Computed values

Crystal & Symmetry & Theory & Energy of formation [eV/atom] & lab value \\
\hline
Ca$_4$PbI$_4$ & C2/m & rev-vdW-DF2 & -1.22 & - \\
β-SrBr2 & Fm-3m & r²SCAN+rVV10 & -2.40 & SrBr2 (P4/n): formation enthalpy -2.479 eV/atom (298 K) \\
Pt$_2$TlSb & P$\bar{6}$m2 & r²SCAN+rVV10 & -0.31 & - \\
Bi2ThO4Cl2 & I4/mmm & r²SCAN+D4 & -2.37 & - \\
NaGaF$_4$ & Cmcm & r²SCAN & -2.96 & - \\
CdPbSb$_2$P$_{12}$ & Pnma & r²SCAN & -0.02 & - \\
cubic Sc$_2$O$_3$ & Ia$\bar{3}$ & r²SCAN & -3.86 & formation enthalpy -1918.8 kJ/mol (298 K) \\
PbSnTe2 & P4/mmm & r²SCAN+rVV10 & -0.38 & - \\
ZrW & Pm-3m & GGA-PBE & 0.25 & - \\
Mo$_3$Se$_2$Br$_2$ & P$\bar{1}$ & r²SCAN+rVV10 & -0.66 & - \\
hexagonal CsCdBr$_3$ & - & HSE06+D3 & -1.45 & formation enthalpy -743 kJ/mol (powder, 298.1 K, solution calorimetry) \\
OsIr & Pmma & r²SCAN & 0.03 & - \\